Calculated properties

A free-standing 2D crystal of V2Te3S was studied in rSCAN, where its largest spin moment on one atom equals 1.019 μB. Within PBE+D3(BJ), β-TiBr3 is found to have a largest spin moment on one atom of 0.218 μB. CsLiCoF4 in No. 123 (under 4.5 GPa pressure) was studied in HSE03, where its largest spin moment on one atom equals 2.570 μB. K4FeBi2 in C2221 was studied in PBE, where its largest spin moment on one atom equals 3.090 μB. Fe3V2O8 in No. 64 was studied in PBE+U, where its largest spin moment on one atom equals 3.730 μB. Within r2SCAN+rVV10, YbMn2Sb2 in No. 164 ((0001)-plane biaxial strain: -3%) (remark: 4f levels left out; 4f moments left out) is found to have a largest spin moment on one atom of 4.146 μB, an energy relative to the unstrained cell of 14.97 meV/atom and a mean in-plane stress, positive in tension of -3.205 GPa. Experiment gives unstrained YbMn2Sb2 (P-3m1) an ordered moment of 3.6 μB (for Mn, give or take 0.1, by neutron diffraction). Within PBE, Y3CoB7 in No. 63 is found to have a largest spin moment on one atom of 0.000 μB. Na2Ti2VO7 in No. 11 was studied in PBE+U, where its largest spin moment on one atom equals 1.040 μB. ZrVS4 in No. 187 was studied in r²SCAN, where its largest spin moment on one atom equals 1.154 μB. Within r²SCAN, K2Co6O7 in Pnnm is found to have a largest spin moment on one atom of 2.540 μB. Within PBE, ZnFe2HfO6 in No. 146 (+0.75% [0001]/[11-20] shear strain) (remark: doubtful: differences from other cells or methods may come from unequal k-meshes, smearings or other settings) is found to have a largest spin moment on one atom of 3.515 μB. KMnH3 in No. 221 (ferromagnetic (111) sheets with alternating magnetization) was studied in PBEsol, where its largest spin moment on one atom equals 3.479 μB and its energy relative to the ferromagnetic start equals 24.02 meV per Mn atom. Within PBE, YCo4Al4Sn4 in No. 139 is found to have a largest spin moment on one atom of 0.000 μB. KNiO2 in I-42d was studied in LDA, where its largest spin moment on one atom equals 1.145 μB. BaNiF4 in No. 36 was studied in LAK, where its largest spin moment on one atom equals 1.785 μB. As measured, it has an ordered moment of 2 μB (for Ni, approximate; moments along b axis). Within MS2, NiMn2SnO6 in No. 146 ((0001)-plane biaxial strain: +1.5%) is found to have a largest spin moment on one atom of 4.105 μB. Within PBEsol, LiVF4 in No. 109 (+3.6% biaxial strain parallel to (100), zero out-of-plane strain) is found to have a largest spin moment on one atom of 1.503 μB, an energy relative to the unstrained cell of 12.05 meV/atom and a mean in-plane stress, positive in tension of 4.590 GPa. Within PBE, MnIrGe in No. 62 is found to have a largest spin moment on one atom of 3.550 μB. Within PBE, Cu2CoSnSe4 in No. 5 (+3% biaxial strain parallel to (001), zero out-of-plane strain) is found to have a largest spin moment on one atom of 2.107 μB, an energy relative to the unstrained cell of 16.13 meV/atom and a mean in-plane stress, positive in tension of 3.552 GPa. LaBiFe2O6 in P4/mmm was studied in PBE+U, where its largest spin moment on one atom equals 4.226 μB. Hf2TiVO8 in No. 6 was studied in PBEsol, where its largest spin moment on one atom equals 0.909 μB. CaNiSi2O6 clinopyroxene was studied in WC, where its largest spin moment on one atom equals 1.603 μB. Within r²SCAN, KCr11O17 in No. 160 is found to have a largest spin moment on one atom of 3.380 μB. Within r²SCAN, rhombohedral LaMnO3 (FM spin arrangement) is found to have a largest spin moment on one atom of 3.727 μB. Experimentally, LaMnO3 (Pnma) has an ordered moment of 3.7 μB (for Mn). VF2 in P42/mnm was studied in PBEsol, where its largest spin moment on one atom equals 2.591 μB. Within r²SCAN, BaBi2Ni2O7 in No. 155 is found to have a largest spin moment on one atom of 1.840 μB. Within PBE+U, Rb3Co2Nb3O12 in P-62m is found to have a largest spin moment on one atom of 2.850 μB. MnSiN2 in Pna21 (spins alternating (001) planes) was studied in PBEsol+U, where its largest spin moment on one atom equals 4.472 μB. A free-standing 2D crystal of CoVS2Br2 (both in-plane lattice constants changed by +2.25%) was studied in LDA, where its largest spin moment on one atom equals 1.504 μB, its energy relative to the unstrained cell equals 6.489 meV/atom and its mean in-plane stress, positive in tension equals 1.944 N/m. Within r²SCAN, CrNbO4 in No. 119 (+1% biaxial strain parallel to (110), zero out-of-plane strain) is found to have a largest spin moment on one atom of 2.864 μB, an energy relative to the unstrained cell of 2.485 meV/atom and a mean in-plane stress, positive in tension of 3.732 GPa. Within PBE+U, CdCo2B2O7 in No. 161 is found to have a largest spin moment on one atom of 3.040 μB. Fe5SiC2 in Fmm2 was studied in PBE, where its largest spin moment on one atom equals 1.470 μB.